Simulation summary

* TlGaSe₂ (I4/mcm), (100) face, 11.7 Å film: PBE calculated band-gap energy 0.57 eV [experimental value: bulk TlGaSe2 (C2/c): band gap = 1.93 eV (indirect)]
* matlockite (PbFCl) (P4/nmm), (100) surface, 6.1 Å film: PBE+SOC calculated band-gap energy 2.91 eV [experimental value: bulk PbFCl (P4/nmm): optical gap = 4.59 eV (single crystal, transmission edge)]
* In₂Te₅ (Cmc2₁), freestanding sheet, 1 layer: PBE0@PBE calculated band-gap energy 2.39 eV
* zincblende ZnSe (F4̄3m), (110) face, 9.8 Å film: HSE06 calculated band-gap energy 3.06 eV [experimental value: bulk ZnSe (F-43m): band gap = 2.58 eV (298 K, direct)]
* Al₄Ni₃Ag (R3̄m): r2SCAN calculated band-gap energy 0.00 eV
* TiNiSi₂ (Pmn2₁), (100) face, 5.7 Å film: revPBE calculated band-gap energy 0.00 eV
* HfSn3S8 (P-3m1), sheet, 2 layers: LDA calculated band-gap energy 0.78 eV
* ZrSnS₄ (P2/m), freestanding sheet, 2 layers: optB88-vdW (remark: doubtful: the gap is so narrow that the bands may be crossed or inverted) calculated band-gap energy 0.08 eV